Computed values

Calculations on Ti2InAl3 in Cmmm with LDA yield a density of states within about 0.2 eV of the Fermi level of 0.452 states/eV per atom. Calculations on In5PAs2Sb2 in R3m with HSE06 yield a density of states within about 0.2 eV of the Fermi level of 0.027 states/eV per atom. With PBEsol, we obtain for LaCdZnAl2 in I-4m2 a density of states within about 0.2 eV of the Fermi level of 0.302 states/eV per atom, a shear modulus (Hill average) of 46.04 GPa, a Young's modulus (Hill average) of 114.3 GPa, an elastic constant C11 of 124.5 GPa, an elastic constant C12 of 37.11 GPa and an elastic constant C13 of 54.47 GPa. Calculations on Ag2CdZrTe4 in I-42m with r2SCAN yield a volume of 34 Å³/atom. Calculations on rocksalt hafnium monocarbide in Fm-3m (+0.5% uniaxial strain along [110]) with PBEsol yield a calculated band gap of 0.0 eV. Calculations on MgCdO2 in R3m with PET-OMat-S (machine-learned potential) yield an elastic constant C44 of 26.12 GPa, a Poisson's ratio (Hill average) of 0.352, a longitudinal speed of sound in a polycrystal of 5.408 km/s, a transverse speed of sound in a polycrystal of 2.586 km/s and an elastic Debye temperature of 354.7 K. With r2SCAN, we obtain for HfTiPd2W2 in Imm2 (+1.5% uniaxial strain along [010]) a lattice constant a of 5.039 Å, a lattice constant b of 5.283 Å, a lattice constant c of 7.727 Å, a density of 13.03 g/cm³, a mean distance to the nearest neighbour of 2.694 Å and a shortest distance from Hf to its first shell of neighbours of 3.020 Å. Calculations on TaNbAsBi in Pc with HSE06 yield an energy of formation of -0.1 eV/atom. With HSE06, we obtain for BaLaCu2Zn2 in P-3m1 (remark: without LO-TO splitting) a top optical phonon of 145 cm-1. With HSE03, we obtain for Cu2CaSnSe3S in Cm a mean electron mass of 0.20 m_e. Calculations on La3MgN in P4/mmm with PET-OMat-S (machine-learned potential) (remark: without LO-TO splitting) yield a top optical phonon of 336 cm-1. As measured, CuAlTe2 (chalcopyrite, I-42d) at ambient pressure has a density of 5.47 g/cm³ (298 K). Calculations on copper aluminum telluride in Pm (at 1 GPa) with r2SCAN+D3(BJ) yield a lattice constant a of 4.062 Å, a lattice constant b of 4.057 Å, a lattice constant c of 6.107 Å, a density of 5.706 g/cm³, a mean distance to the nearest neighbour of 2.627 Å and a shortest distance from Al to its first shell of neighbours of 2.629 Å. With HSE06, we obtain for Ba3ZrAl2O9 in P-3m1 a calculated band gap of 0.0 eV. Calculations on BaMgAg2V2O8 in P-3 with HSE06 yield a lowest optical phonon at the zone centre (negative if imaginary) of 41.61 cm⁻¹. Calculations on WAlO4 in Cmmm (+1% biaxial strain in the (001) plane) with r2SCAN-L yield a density of states within about 0.2 eV of the Fermi level of 0.179 states/eV per atom, an energy relative to the unstrained cell of 2.810 meV/atom and a mean in-plane stress, positive in tension of 5.040 GPa. With r2SCAN, we obtain for HfMo2C2N in P3m1 an energy of formation of -0.5 eV/atom. With r2SCAN, we obtain for MoPd6Zn in P4/mmm a lowest optical phonon at the zone centre (negative if imaginary) of 102.3 cm⁻¹. Calculations on NbCuZn2 in P4/mmm with HISS yield a density of states within about 0.2 eV of the Fermi level of 0.279 states/eV per atom and a mean Fermi velocity of 8.071 10⁵ m/s. With PBEsol, we obtain for Zn4GaSi in Pmmm (remark: without LO-TO splitting) a top optical phonon of 201 cm-1. Calculations on In4PTe3 in Pm-3m with PBEsol yield a transverse speed of sound in a polycrystal of 1.901 km/s and an elastic Debye temperature of 211.2 K. With CAM-B3LYP, we obtain for zinc silicon nitride in I-42d (at 2.5 GPa) a calculated smallest direct gap of 8.015 eV. With r2SCAN, we obtain for Y2InN in P63/mmc a phonon-limited resistivity at 300 K of 51 μΩ cm. In the lab, unstrained ZrSiO4 (I41/amd) shows a volume of 10.86 Å³/atom (diffraction). With r2SCAN, we obtain for zirconium orthosilicate in I4_1/amd (-1% biaxial strain in the (110) plane) a volume of 11 Å³/atom. Calculations on Ta2NbCN2 in Ama2 (on the lattice of Ta2VCN2) with r2SCAN yield a phonon-limited resistivity at 300 K of 23 μΩ cm. Calculations on Mg2Sn2P3As in C2 with SOGGA yield a mean electron mass of 0.11 m_e. With PET-OMat-S (machine-learned potential), we obtain for SrCuAl2Si in C2 a highest zone-centre vibration of the computed cell of 368.4 cm⁻¹. With HSE06, we obtain for kesterite Cu2ZnGeTe4 a calculated band gap of 0.7 eV. With HSE06, we obtain for Co2Cd2Ge in P-3m1 a volume of 16 Å³/atom. With PET-OMat-S+D3(BJ) (machine-learned potential), we obtain for KNa2Au3SbP in R3m a lowest optical phonon at the zone centre (negative if imaginary) of 37.26 cm⁻¹. With r2SCAN+rVV10, we obtain for germanane (germanium monohydride) in P-3m1 a calculated smallest direct gap of 1.275 eV. Experiment gives ZrNCl (R-3m) a volume of 17.29 Å³/atom (diffraction). With r2SCAN+D3(BJ), we obtain for α-zirconium nitride chloride a volume of 20 Å³/atom. With SevenNet-0 (machine-learned potential), we obtain for Sr2BaGa in P4mm a lowest optical phonon at the zone centre (negative if imaginary) of 37.96 cm⁻¹.